Calculated properties

orthorhombic V2P (Pnma, No. 62)
functional: HSE06
calculated bandgap energy: 0.00 eV

rhombohedral PdRuGe2Si2 (R-3m, No. 166), on the lattice of RuNiGe2Si2
functional: HSE06
calculated bandgap energy: 0.00 eV

orthorhombic Fe5TiB2 (Immm, No. 71), on the lattice of HfFe5B2
functional: PBEsol+DMFT
calculated bandgap energy: 0.00 eV

In6PAs2Sb3 (P1)
functional: PBEsol
remark: doubtful: it relaxed to a cell whose proportions differ from the given one's by over 8%
calculated bandgap energy: 0.00 eV

monoclinic ordered YSc0.5Ga0.5N2 (C2, No. 5)
functional: HSE06
calculated bandgap energy: 1.66 eV

orthorhombic GeI3F (Pnma, No. 62), at 4.5 GPa
functional: HSE06+D3(BJ)
calculated bandgap energy: 2.66 eV

ε-InSe, +1.2% uniaxial strain along [11-20]
functional: HSE12s
calculated bandgap energy: 1.17 eV
experiment: unstrained InSe (P-6m2): band gap 1.31 eV (4 K, near-band-edge photoluminescence peak)

monoclinic GaSbO4 (C2/m, No. 12), +1.5% shear strain between [010] and [001]
functional: PBEsol
calculated bandgap energy: 1.30 eV

monoclinic ZnSnPb2S4 (Pm, No. 6), at 4 GPa
functional: HSE06
calculated bandgap energy: 1.32 eV

monoclinic ordered SrNiSn0.5Si1.5 (Cm, No. 8), +1.5% uniaxial strain along [100]
functional: PBEsol
calculated bandgap energy: 0.00 eV

monoclinic Zn6Te5Se (C2/m, No. 12)
functional: LDA
calculated bandgap energy: 0.00 eV

Mn5Fe2Pd7 (P4/mmm), on the lattice of Mn5Fe2Ni7
functional: HSE06
calculated bandgap energy: 0.00 eV

tetragonal ordered Cd0.5Hg0.5Se (P-4m2, No. 115)
functional: HSE06
calculated bandgap energy: 0.68 eV

rhombohedral HgS (R3m, No. 160)
functional: HISS
calculated bandgap energy: 0.87 eV
experiment: HgS (α (cinnabar, hexagonal), P3121): band gap 2.0 eV

cubic Fe2Hf (Fd-3m, No. 227)
functional: HSE06
calculated bandgap energy: 0.00 eV

monoclinic Sn3TiS4Te4 (C2, No. 5)
functional: SCAN
calculated bandgap energy: 0.00 eV

Hg4P2BrCl (I-4)
functional: PBEsol+D3(BJ)
calculated bandgap energy: 0.66 eV

rhombohedral Hf3S5Se (R3, No. 146)
functional: GW (G0W0 from r²SCAN)
calculated bandgap energy: 2.07 eV
experiment: Hf3S5Se (alloy, P-3m1): band gap 1.73 eV (300 K, optical absorption edge)

tetragonal Cd3BeS4 (I-42m, No. 121), +2% uniaxial strain along [110], other dimensions held
functional: PBEsol
calculated bandgap energy: 1.53 eV

monoclinic HfAg3F7 (Cm, No. 8)
functional: HSE06
calculated bandgap energy: 3.46 eV

tetragonal Pd8Mn (I4/mmm, No. 139), -1.5% biaxial strain in the (110) plane
functional: HSE12
calculated bandgap energy: 0.00 eV

rhombohedral IrLa6O12 (R-3, No. 148), +3% biaxial strain in the (0001) plane
functional: LDA
calculated bandgap energy: 0.50 eV

trigonal VW2S5Te (P3m1, No. 156), on the lattice of W2ZrS5Te
functional: PBEsol+DMFT
calculated bandgap energy: 0.00 eV

Sr4Te3 (R-3m), -1.6% uniaxial strain along [1-100]
functional: HSE12
calculated bandgap energy: 0.00 eV